First-principles data

compound  space group  method  computed energy gap [eV]  observed
K3Be2F7  P21/c  hybrid DFT (HSE06)  9.03  -
RaVS3  P63/mmc  DFT (r2SCAN)  0.00  -
Ni5InP  P4/mmm  DFT (r2SCAN)  0.00  -
Na3AlP2  Ibam  DD-r2SCANH  2.74  -
KAsS2  C2/c  hybrid DFT (HSE06)  2.54  -
BaPdO2  Cmcm  DFT (r2SCAN)  1.91  -
TiOCl2  Immm  hybrid DFT (HSE06)  2.95  -
BaHfN2  P4/nmm  DFT (r2SCAN)  1.64  band gap = 2.17 eV (polycrystal, optical absorption edge)